Bi2Tl in P6/mmm by SCAN (remark: doubtful) -> electronic density of states near the Fermi level (within about 0.4 eV) 0.413 states/eV per atom
Co6WTa in P-6m2, neutral antisite Ta on the Co sublattice (site 2 of 2), cell size N_atoms = 24 by r2SCAN -> electronic density of states near the Fermi level (within about 0.4 eV) 0.817 states/eV per atom
Co3La2 in Cmce by r²SCAN+rVV10 -> electronic density of states near the Fermi level (within about 0.4 eV) 0.757 states/eV per atom, spin polarization P close to the Fermi level -10.85 %, maximum atom-resolved spin moment 1.536 μ_B [observed: ordered moment 0.35 μB (powder, for Co, neutron diffraction)]
Cd2EuAs2 in P-3m1 by PBEsol (remark: doubtful) -> electronic density of states near the Fermi level (within about 0.4 eV) 0.533 states/eV per atom